potassium hexafluorogermanate (P3̄m1), uniaxial [0001] strain of +1.5% | DFT-LDA | electron effective mass m* 0.66 m₀
MnFeNi₂ (Pmm2) | GGA-PBEsol | density of states N(E) averaged over approximately EF ± 0.4 eV 1.194 states/eV per atom | spin polarisation in the vicinity of the Fermi level 16.49 % | maximum atom-resolved spin moment 2.433 μB
Al₃PAs₂ (I4̄m2) | r²SCAN | εs 10.0
BaCdOSe (Pm) | HSE | calculated min. direct gap 1.203 eV
TiIr₄Al (F4̄3m) | MACE-MPA-0 (machine-learned potential) | Hill-averaged shear modulus GH 59.00 GPa | Young's modulus (Voigt–Reuss–Hill average) 163.2 GPa | elastic stiffness coefficient c11 284.8 GPa | elastic stiffness coefficient c12 207.7 GPa | elastic stiffness coefficient c44 78.44 GPa | Poisson's ratio (Hill) 0.383
C (Fd-3m) | r²SCAN | average volume per atom 5.7 Å3/atom [observed: volume 5.67 Å³/atom (283 K, diffraction)]
Cs₂AuTlI₆ (P4/mmm), at p = 2 GPa | GGA-PBEsol | calculated band gap Eg 0.00 eV
Mn₆IrFeN₂ (Fm3̄m) | SevenNet-l3i5 (machine-learned potential) | average volume per atom 11.4 Å3/atom
YCoAgB₂ (I4̄m2) | r²SCAN | density of states N(E) averaged over approximately EF ± 0.2 eV 0.550 states/eV per atom | spin polarisation in the vicinity of the Fermi level -11.89 % | maximum atom-resolved spin moment 1.237 μB
KLaZr₂O₆ (I4̄2m) | SevenNet-l3i5 (machine-learned potential) | average volume per atom 14.3 Å3/atom
CdCuGe₂O₆ (R3) | GGA-PBE | average volume per atom 11.0 Å3/atom
zinc-blende Sn₀.₅Ge₀.₅ | PW91 | average volume per atom 30.5 Å3/atom